First-principles data

Crystal  Symmetry  measured  Method  Cell volume per atom [Å3/atom]
tetragonal Hg2 In1 Na1 S4  I-42m, tetragonal  -  r2SCAN  26.3
YbHf6O10N2  P1  -  r2SCAN  12.2
trigonal C5 N15 Si4 Zr16  P3m1, trigonal  -  r2SCAN  11.8
monoclinic Ba3 Ge2 Se2  P2/c, monoclinic  -  r2SCAN  36.8
rhombohedral aluminium sulfide  R-3c, rhombohedral  -  r2SCAN  17.2
Nb9C6Sb2  Cm  -  r2SCAN  14.6
tetragonal Bi2 K1 La1 O2 Ti2  P4/nmm, tetragonal  -  r²SCAN+rVV10  21.9
CuFeS2  Pmc21  CuFeS2 (I-42d): volume = 18.22 Å³/atom (diffraction)  r2SCAN  18.0
orthorhombic C4 Hf3 N2 Sc1 Zr2  Pmma, orthorhombic  -  r2SCAN  12.4
orthorhombic F7 Ga1 Zr1  Cmme, orthorhombic  -  r2SCAN  11.9
triclinic Fe1 Gd1 Mg11 O36 Si11  P1, triclinic  -  r2SCAN  8.5
olivine cadmium orthogermanate  -  volume = 13.54 Å³/atom (diffraction)  r2SCAN  13.8
rhombohedral As1 Pt8 Te7  R3m, rhombohedral  -  r2SCAN  23.3
orthorhombic Sn1 Sr1  Cmcm, orthorhombic  volume = 33.92 Å³/atom (diffraction)  r2SCAN  34.9
orthorhombic C32 Cs6 Te9  Pmm2, orthorhombic  -  r²SCAN+rVV10  21.1
tetragonal ordered K$_{0.5}$Li$_{0.5}$MnAs  P4/nmm, tetragonal  -  r2SCAN  21.4